Computed values

MnCrI₅ in P-1, #2 by r2SCAN+U+rVV10 => calculated minimum direct band gap 0.56 eV
Li3SbO4 in P2/c by hybrid DFT (HSE06) => calculated minimum direct band gap 5.38 eV, volumetric mass density 4.56 g/cc, formation energy ΔE_cp relative to the most competing phases -35 meV/atom
RbK₃Pt₂C₄ in P-3m1, #164 by hybrid DFT (HSE06) => calculated minimum direct band gap 1.61 eV
TlCrS₂ in R-3m, #166 by hybrid DFT (HSE06) => calculated minimum direct band gap 1.71 eV, volumetric mass density 6.40 g/cc
ZrSnF6 in Fm-3m by hybrid DFT (HSE06) => calculated minimum direct band gap 5.50 eV
Cs₂PbZnF₆ in P-3m1, #164 by PBE0 => calculated minimum direct band gap 6.65 eV, volumetric mass density 4.66 g/cc, formation energy ΔE_cp relative to the most competing phases 60 meV/atom
Ruddlesden–Popper Sr₃V₂O₇ by r2SCAN+U => calculated minimum direct band gap 0.60 eV
Cu₂SnSiS₄ in P3₁21, #152 by hybrid DFT (HSE06) => calculated minimum direct band gap 2.58 eV, calculated energy gap including spin-orbit interaction 2.13 eV
Al₂SnTe₄ in C2/c, #15 by hybrid DFT (HSE06) => calculated minimum direct band gap 2.01 eV
Sr3Co2O5Cl2 in Immm by r2SCAN+U+rVV10 => calculated minimum direct band gap 1.61 eV
CaIrO3-type sodium trifluorozincate by hybrid DFT (HSE06) => calculated minimum direct band gap 6.88 eV, volumetric mass density 4.16 g/cc, formation energy ΔE_cp relative to the most competing phases 18 meV/atom
Cs₂NaAl₃F₁₂ in P4₃32, #212 by r2SCAN0 => calculated minimum direct band gap 10.55 eV, volumetric mass density 3.90 g/cc, formation energy ΔE_cp relative to the most competing phases 38 meV/atom
LuHfSbO₆ in P-31c, #163 by r2SCANh => calculated minimum direct band gap 4.95 eV, volumetric mass density 8.57 g/cc
cubic rubidium hexaiodotellurate(IV) by r2SCAN+rVV10 => calculated minimum direct band gap 1.77 eV
BaCd₂P₂ in Pnnm, #58 by DFT (PBE) => calculated minimum direct band gap 0.55 eV [expt.: BaCd2P2 (P-3m1): band gap = 1.46 eV (powder, photoluminescence)]
Be₂Al₂O₅ in C2/m, #12 by r2SCAN0 => calculated minimum direct band gap 9.82 eV, volumetric mass density 3.63 g/cc, formation energy ΔE_cp relative to the most competing phases 50 meV/atom